| formula | space group | system | method | remark | result | observed |
|---|---|---|---|---|---|---|
| LiGaSe2(11-20) surface | R3m | d_slab = 12.2 Å | PBE | - | γ_surf 0.19 J/m2 | - |
| ZnSiO3 | Cm | - | PBEsol | - | formation energy per atom -2.05 eV per atom | ZnSiO3 (phase not stated): formation enthalpy -1262 kJ/mol |
| TiAu4(110) surface | I4/m | d_slab = 13.6 Å | LDA | - | ⟨dNN⟩ 2.744 Å; film thickness measured between the outermost atomic centers 12.49 Å; minimum nearest-neighbour distance 2.673 Å | - |
| KScHfSnO6 | Pm | - | PBE | - | atomic volume 14.2 A^3/atom | - |
| WSTe | R3m | sheet, 1 layer | PET-MAD-S 1.6+D3(BJ) (machine-learned potential) | - | cleaving energy 0.50 J/m2 | - |
| LiH2N | C2 | - | HSE06 | - | calculated width of the largest electronic gap close to EF 4.732 eV; calculated E_LUMO − E_HOMO 4.732 eV | - |
| VCoSi(010) surface | Pnma | d_slab = 5.3 Å | PBEsol | - | γ_surf 3.29 J/m2 | - |
| TlI(110) surface | Fm-3m | d_slab = 15.1 Å | PBE0@PBE | - | calculated direct gap Eg,dir 3.795 eV | bulk TlI (Cmcm): band gap 2.79 eV |
| SiGe3 | P3m1 | - | r²SCAN | - | atomic volume 22.0 A^3/atom | - |
| InZrCN(110) surface | P4/mmm | d_slab = 4.6 Å | LDA | doubtful: it includes the strain energy of another functional's geometry | γ_surf 1.07 J/m2 | - |
| CuCrS2 | R3m | neutral interstitial S (S(i)), periodic cell with 28 atoms | WC | - | calculated width of the largest electronic gap close to EF 0.404 eV; calculated E_LUMO − E_HOMO 0.404 eV | CuCrS2 (R3m): band gap 0.83 eV (nanostructure, UV-vis-NIR absorption) |
| In3Ga2P2As3(11-20) surface | R3m | d_slab = 8.2 Å | LDA | - | E_vac − E_VBM 5.17 eV | - |
| Si3GeSn2(100) surface | Imm2 | H-capped slab of thickness 4.1 Å | LDA | doubtful: it includes the strain energy of another functional's geometry | surface energy γ relative to the bulk crystal and gas-phase H2 0.064 J/m2 | - |
| Ni4GeSi3 | Pmm2 | - | LAK | doubtful: it includes the strain energy of another functional's geometry | formation energy per atom -0.21 eV per atom | - |
| wurtzite CdS | P63mc | - | PBEsol | - | atomic volume 24.8 A^3/atom | volume 25.12 Å³/atom (diffraction) |
| CdI2-type FeBr2 | - | - | rev-vdW-DF2 | - | atomic volume 24.2 A^3/atom | volume 25.63 Å³/atom (293 K, diffraction) |
| ferroelectric orthorhombic HfO2(100) surface | - | d_slab = 10.5 Å | HSE06 | doubtful: the cells may differ in a second way, such as a distortion that only some of them made, so their differences needn't come from the stated change | calculated direct gap Eg,dir 5.630 eV | bulk HfO2 (monoclinic, P21/c): smallest direct gap 5.61 eV (powder, 300 K, diffuse reflectance) |
| FeCoAs2(100) surface | Pmn21 | d_slab = 5.1 Å | PBEsol | doubtful | γ_surf 1.92 J/m2 | - |
| w-BN(11-20) surface | - | d_slab = 5.1 Å | HSE03 | - | calculated direct gap Eg,dir 5.099 eV | BN (hexagonal (layered), P63/mmc): smallest direct gap 6.42 eV (film, 300 K, photocurrent excitation spectroscopy) |
| Cu | Fm-3m | (001) surface, 16.3 Å film | PBE | - | density of states within about 0.2 eV of the Fermi energy 0.313 states/eV per atom | - |
| NiCu9 | P-6m2 | - | PET-OMat-S (machine-learned potential) | - | Hill shear modulus 52.40 GPa; E_VRH 140.7 GPa; c11 228.0 GPa; c12 126.3 GPa; c13 93.45 GPa; c33 259.4 GPa | - |
| YP | Fm-3m | - | LDA | - | atomic volume 21.5 A^3/atom | volume 22.57 Å³/atom (diffraction) |
| InGaAlAs3(11-20) surface | P3m1 | d_slab = 8.3 Å | HSE06 | - | calculated direct gap Eg,dir 1.851 eV | - |
| Al3AsPSb | C2221 | - | PET-OMat-S (machine-learned potential) | - | longitudinal wave velocity of the polycrystalline aggregate 5.679 km s⁻¹; polycrystalline transverse sound velocity 3.209 km s⁻¹; ΘD (elastic) 365.3 K | - |
| omega-phase Ti | - | - | PBEsol | - | density of states within about 0.2 eV of the Fermi energy 0.960 states/eV per atom | - |
| HfZrO4 | Pmmn | (010) surface, 7.1 Å film | PBEsol | - | E_vac − E_VBM 5.85 eV | - |
| rhombohedral YOF | R-3m | (0001) surface, 18.8 Å film | LAK | - | E_vac − E_VBM 6.71 eV | - |
| ramsdellite MnO2 | Pnma | (100) surface, 18.1 Å film | HSEsol | not the ground state | magnetic moment per atom 1.00 μB/atom | - |
| PdTe2 | Pa-3 | neutral interstitial Te (Te(i)), supercell size: 24 atoms, chemical potential limit: Te-rich | PBE | doubtful | formation energy 3.37 eV | - |
| Hf2TiS6 | C2/m | nanosheet, 1 monolayer | PBE+D3(BJ) | - | E_vac − E_VBM 6.14 eV | - |
| HfTiSi2 | P21/m | (010) surface, 5.5 Å film | SevenNet-l3i5 (machine-learned potential) | - | γ_surf 1.90 J/m2 | - |
| HfNbS4 | P-3m1 | vanadium replacing Nb, 1/4 substitution | r²SCAN+rVV10 | doubtful | substitutional energy 0.22 eV | - |